formula & symmetry & system & theory & remark & result & observed \\
\hline
γ-Li3PO4 & - & - & LDA & - & calculated band gap 5.86 eV & optical gap = 8.16 eV (single crystal, 293 K, optical absorption edge at K = 100 cm-1) \\
Ti8Fe3Ag & P4/mmm & - & HSE06 & doubtful: it includes the strain energy of another functional's geometry & formation energy 0.04 eV per atom & - \\
MgAl2O4 & Cmcm & - & SevenNet-l3i5+D3(BJ) (machine-learned potential) & - & shear modulus (Hill average) 125.5 GPa; Young's modulus (Hill average) 312.4 GPa; Poisson's ratio (Hill average) 0.245; longitudinal speed of sound in a polycrystal 9.717 km/s; transverse speed of sound in a polycrystal 5.647 km/s; elastic Debye temperature 911.3 K & MgAl2O4 (Fd-3m): shear modulus = 108 GPa, longitudinal speed of sound = 10 km/s (298 K), Debye temperature = 879 K (from elastic constants, from Voigt-Reuss-Hill speeds of measured elastic constants); MgAl2O4 (spinel, Fd-3m): Young's modulus = 275 GPa (polycrystal, 293 K), Poisson's ratio = 0.26 (polycrystal), transverse speed of sound = 5.65 km/s (isotropic polycrystalline average) \\
ZnWN2 & P63mc & at 5 GPa & PBEsol & - & density of states within about 0.2 eV of the Fermi level 0.036 states/eV per atom & - \\